{"compound": "monoclinic PtIrGeSi", "space_group": "Pm", "method": "PBEsol", "N(E) within ~0.2 eV of EF [states/eV per atom]": 0.154}
{"compound": "HfVS4", "space_group": "P21/m", "method": "HSE06", "maximum spin magnetic moment on a single atom [Bohr magnetons]": 1.220}
{"compound": "CrTe2", "space_group": "Pa-3", "system": "spins alternating (001) planes", "method": "revPBE", "N(E) within ~0.4 eV of EF [states/eV per atom]": 0.609, "maximum spin magnetic moment on a single atom [Bohr magnetons]": 2.700}
{"compound": "wurtzite ZnTe", "space_group": "P63mc", "method": "PBEsol", "remark": "without LO-TO splitting", "maximum zone-center phonon frequency (no LO-TO splitting) [cm⁻¹]": 184, "measured": "ZnTe (zinc blende, F-43m): highest zone-centre phonon = 177 cm⁻¹ (single crystal, 300 K, off-resonance Raman)"}
{"compound": "TiSi", "space_group": "Cmmm", "system": "-2% uniaxial strain along [100]", "method": "PBE", "longest Ti bond length in the first coordination shell [angstrom]": 2.858, "average transverse strain [%]": 0.863}
{"compound": "rhombohedral ordered AlP0.5Sb0.5", "space_group": "R3m", "system": "Pm ordering, 50% unlike pairs", "method": "HSE06@PBE", "calculated energy band gap [eV]": 1.03}
{"compound": "Fe3Si", "space_group": "Pm-3m", "method": "PBEsol", "remark": "doubtful", "N(E) within ~0.2 eV of EF [states/eV per atom]": 0.789, "degree of spin polarisation around EF [%]": -61.32}
{"compound": "trigonal ErKH2", "space_group": "P-3m1", "method": "MACE-MPA-0 (machine-learned potential)", "lowest zone-center optical phonon frequency (negative if imaginary) [cm⁻¹]": -48.34}
{"compound": "hexagonal ZnAgN", "space_group": "P63/mmc", "method": "r²SCAN", "atomic volume [Å3/atom]": 13.5}
{"compound": "tetragonal Ge3CdS2Te2", "space_group": "P4/mmm", "method": "PET-MAD-S 1.6 (machine-learned potential)", "atomic volume [Å3/atom]": 23.9}
{"compound": "ZrSi2", "space_group": "I4/mmm", "method": "PBEsol", "N(E) within ~0.2 eV of EF [states/eV per atom]": 0.784, "⟨vF⟩ [10⁵ m/s]": 4.659}
{"compound": "rhombohedral PdBa4O6", "space_group": "R-3c", "method": "MACE-MPA-0 (machine-learned potential)", "formation enthalpy [eV atom⁻¹]": -2.17}
{"compound": "rhombohedral Al4Bi3GaO12", "space_group": "R3", "method": "SevenNet-l3i5 (machine-learned potential)", "lowest zone-center optical phonon frequency (negative if imaginary) [cm⁻¹]": 74.73}
{"compound": "rock-salt PbS", "system": "+3% uniaxial strain parallel to [110]", "method": "PBE", "strain energy [meV/atom]": 4.542, "axial stress under uniaxial loading (tensile positive) [GPa]": 1.824}
{"compound": "monoclinic ordered W0.5Mo0.5S2", "space_group": "Pm", "method": "PBE", "calculated Eg (direct) [eV]": 1.631, "measured": "W0.5Mo0.5S2 (alloy, P63/mmc): smallest direct gap = 1.86 eV (300 K, A exciton transition energy, exciton binding not added)"}
{"compound": "rhombohedral Zr2Ru3N5", "space_group": "R-3m", "method": "LDA", "calculated density [g/cm³]": 9.215, "average nearest-neighbor distance [angstrom]": 2.139, "cell parameter a [angstrom]": 3.245, "c-axis lattice parameter [angstrom]": 32.95, "⟨d⟩ from the Ru site to its 6 NNs [angstrom]": 2.128}